Computed values

According to PBEsol, SrIn2P2 (R-3m) has a ΔE<sub>f</sub> of -0.61 eV/atom.
At the PET-OMat-S (machine-learned potential) level, Sr<sub>5</sub>Ca<sub>3</sub>N<sub>4</sub>Se (Cm) shows an incompressibility of 40 GPa.
Experiment gives AgSbS2 (C2/c) a volume of 23.17 Å³/atom (diffraction). At the r2SCAN level, AgSbS<sub>2</sub> (Pnma) shows a volume of 23.9 Å3/atom.
According to MACE-MPA-0+D3(BJ) (machine-learned potential), CsZn4P2As (P4/mmm) has an incompressibility of 39 GPa.
At the mBEEF level, L12 PdCu<sub>3</sub> shows a ΔE<sub>f</sub> of -0.12 eV/atom.
According to HSE06, TaPtCu<sub>4</sub> (F-43m) has a DOS near E<sub>F</sub> (about ±0.2 eV) of 0.382 states/eV per atom, a shear modulus (VRH average) of 92.31 GPa, an E<sub>VRH</sub> of 240.3 GPa, a stiffness matrix element C11 of 328.8 GPa, a stiffness matrix element C12 of 138.9 GPa and a stiffness matrix element C44 of 90.60 GPa.
At the PET-OMAD-S+D3(BJ) (machine-learned potential) level, CsYCdCl6 (P312) (remark: without LO-TO splitting) shows a maximum zone-center phonon frequency (no LO-TO splitting) of 265 cm⁻¹.
According to PBEsol, Zr<sub>4</sub>RhGa (I422) has a volume of 19.3 Å3/atom.
According to SCAN+rVV10, AgCu (Pm-3m) has a DOS near E<sub>F</sub> (about ±0.2 eV) of 0.276 states/eV per atom and a mean Fermi velocity ⟨v<sub>F</sub>⟩ of 13.13 10⁵ m/s.
At the PET-MAD-S 1.6 (machine-learned potential) level, OsRuAs<sub>4</sub> (P2/m) shows an incompressibility of 153 GPa.
At the r2SCAN level, NbOsAs (F-43m) shows a m<sub>h</sub>* (harmonic average over directions) of 0.488 m0.
According to HISS, ZnFeSb (P4/nmm) (lattice parameters set to CuFeSb values) has a DOS near E<sub>F</sub> (about ±0.2 eV) of 0.162 states/eV per atom, a near-E<sub>F</sub> spin polarization of 24.10 % and a highest spin moment of any atom of 3.120 Bohr magnetons.
According to optB88-vdW, Zr<sub>4</sub>Ge<sub>2</sub>CN (P-3m1) has a DOS near E<sub>F</sub> (about ±0.2 eV) of 0.396 states/eV per atom.
At the r2SCAN+rVV10 level, AlSiTe3 (C2/m) (+0.5% biaxial strain in the (001) plane) shows a longest Al–X distance (X = first-shell neighbor) of 2.850 Å and a lattice strain Δd/d<sub>0</sub> of the (001) planes of -0.220 %.
According to PET-OMAD-S (machine-learned potential), InGa<sub>3</sub>Sb<sub>3</sub>As (Cm) has a shear modulus (VRH average) of 25.16 GPa, an E<sub>VRH</sub> of 64.30 GPa, a Hill-averaged Poisson ratio of 0.278, a calculated Vickers hardness (empirical relation) of 3.799 GPa, a longitudinal sound velocity v<sub>l</sub> (polycrystalline) of 3.832 km/s and a S-wave velocity of the polycrystalline material of 2.125 km/s.
At the PBE0-1/3 level, Cs5H3F2 (C2/m) shows a calculated direct band gap of 5.174 eV.
At the PBEsol level, Ag2InBiCl6 (R3) (on the lattice of Na2InBiCl6) shows a relative permittivity ε<sub>r</sub> (electronic contribution, averaged over directions) of 4.520, a n<sub>avg</sub> (long-wavelength limit, mean over directions) of 2.126 and an optical anisotropy Δn (n<sub>e</sub> − n<sub>o</sub>) of -0.023.
According to HSE06, HfIr<sub>3</sub> (Pm-3m) (applied [001]–[110] shear of +2.25%) has a softest optical mode frequency at q = 0 (negative if unstable) of 135.3 cm⁻¹.
At the PET-OMAD-S (machine-learned potential) level, CdSnSe<sub>2</sub> (P4/mmm) shows an incompressibility of 61 GPa.
According to MS2, TaPdGe (P6<sub>3</sub>mc) has a ΔE<sub>f</sub> of -0.33 eV/atom.
According to SevenNet-0 (machine-learned potential), Rb<sub>2</sub>AuCuSe<sub>2</sub> (C2/m) has a softest optical mode frequency at q = 0 (negative if unstable) of 29.76 cm⁻¹.
According to HSE06, Al<sub>4</sub>GaN<sub>3</sub>O<sub>3</sub> (Pmm2) has a longitudinal sound velocity v<sub>l</sub> (polycrystalline) of 8.024 km/s, a S-wave velocity of the polycrystalline material of 4.448 km/s and a Debye temperature derived from elastic moduli of 653.1 K.
According to HSE06, Ca<sub>2</sub>SSe (P4/mmm) (lattice parameters set to Sr<sub>2</sub>SSe values) has a calculated bandgap of 3.53 eV.
According to PBEsol, Cd2GeSe4 (I-42m) has a ΔE<sub>f</sub> of -0.42 eV/atom.